Q: What does PBEsol give for CaBi₂ (space group Cmcm, No. 63)?
A: The formation energy is -0.60 eV/atom.

Task: estimate the r2SCAN+rVV10, corrected for spin-orbit coupling result for Heusler Ni2HfAl (space group Fm-3m).
Answer: formation energy -0.64 eV/atom
Experimentally, Ni2HfAl (Fm-3m) has a formation enthalpy of -232.8 kJ/mol, or -0.6032 eV/atom (high-temperature direct synthesis calorimetry).

Q: What does PBE+D3 give for InSb₂S₄Cl (space group C2/m, No. 12)?
A: The formation energy is -0.55 eV/atom.

Task: estimate the AM05 result for K₃Nb₂AsSe₁₁ (space group Cc, No. 9).
Answer: formation energy -0.72 eV/atom

Q: What does PET-OMATPES (a learned potential that was trained on r2SCAN), at its own relaxed structure and not DFT's give for Na₂SO₃ (sodium sulfite) (space group P-3, No. 147)?
A: The formation energy is -1.82 eV/atom.
Experiment gives it a formation enthalpy of -1090 kJ/mol, or -1.883 eV/atom (trigonal, 298 K).

Task: estimate the PBEsol result for Ca₅(BO₃)₃F (space group Cm, No. 8).
Answer: formation energy -3.06 eV/atom

Task: estimate the r2SCAN result for Ta₄AlC₃ (space group P6₃/mmc, No. 194).
Answer: formation energy -0.59 eV/atom

Q: What does r2SCAN+D3 give for rock-salt RbBr (space group Fm-3m)?
A: The formation energy is -2.00 eV/atom.
Experiment gives RbBr (Fm-3m) a formation enthalpy of -389.2 kJ/mol (298 K, thermochemical table).

Q: What does PET-OMATPES (a learned potential that was trained on r2SCAN), at its own relaxed structure and not DFT's give for Co2MnSn (space group Fm-3m)?
A: The formation energy is -0.20 eV/atom.
Experimentally, Co2MnSn (Fm-3m) has a formation enthalpy of -62.5 kJ/mol, or -0.162 eV per atom (give or take 0.029, at 298 K, by direct synthesis calorimetry).

Task: estimate the LDA result for Fe₂MnGa (space group Fm-3m, No. 225).
Answer: formation energy -0.06 eV/atom

Task: estimate the HSE06, corrected for spin-orbit coupling result for Sr₂SnSe₅ (space group P2₁2₁2, No. 18).
Answer: formation energy -1.30 eV/atom

Q: What does BLYP give for orthorhombic chromium monoboride?
A: The formation energy is -0.39 eV/atom.
When it is measured, the formation enthalpy is -75.31 kJ/mol (298 K).

Task: estimate the r2SCAN result for PrH2 (space group Fm-3m).
Answer: formation energy -0.72 eV/atom
Measurements on it find a formation enthalpy of -200 kJ/mol, or -0.691 eV/atom (single crystal, 298 K).

Q: What does optB88-vdW give for rocksalt niobium carbide (space group Fm-3m, No. 225)?
A: The formation energy is -0.61 eV/atom.
When it is measured, the formation enthalpy is -140.7 kJ/mol, or -0.7291 eV/atom (298 K).

Q: What does PBE give for alpha-MgH2 (space group P42/mnm)?
A: The formation energy is -0.18 eV/atom.
As measured, it has a formation enthalpy of -76.1 kJ/mol (accepted experimental value).

Task: estimate the BLYP result for CuAl2O4 (space group Fd-3m).
Answer: formation energy -2.41 eV/atom
Experiment gives it a formation enthalpy of -1823 kJ/mol (298 K).